DFT results

crystal  space group  system  measured  theory  average volume per atom [Å³ per atom]
orthorhombic LiHSe  Ama2  -  -  r²SCAN  18.2
orthorhombic TiSiO4  Cmmm  -  -  GGA-PBEsol  9.1
hexagonal CoB  P6_3/mmc  -  CoB (Pnma): volume 7.86 Å³/atom (diffraction)  LDA  7.8
Ni2SnPbO6  R3  -  -  GGA-PBEsol  11.4
tetragonal Y3ZnCu2  P4/mmm  -  -  HSE  21.9
MoSi2-type Cr2Al  -  -  -  PET-OMat-S (machine-learned potential)  12.8
HfZr3Ni2  P4mm  -  -  HSE  18.3
rhombohedral CoFe  R-3m  -  CoFe (Pm-3m): volume 11.66 Å³/atom (diffraction)  SevenNet-0 (machine-learned potential)  11.5
tetragonal Al4NSb3  I-42m  +3% strain applied along the [110] axis  -  HSE  23.0
half-Heusler ScPtSb  F-43m  -  -  WC  21.0
trigonal Zr3S5Te  P3m1  external pressure of 6 GPa  -  optPBE-vdW  21.7
hexagonal Na3Sr3AsSb2  P-62m  external pressure of 3 GPa  -  WC  27.5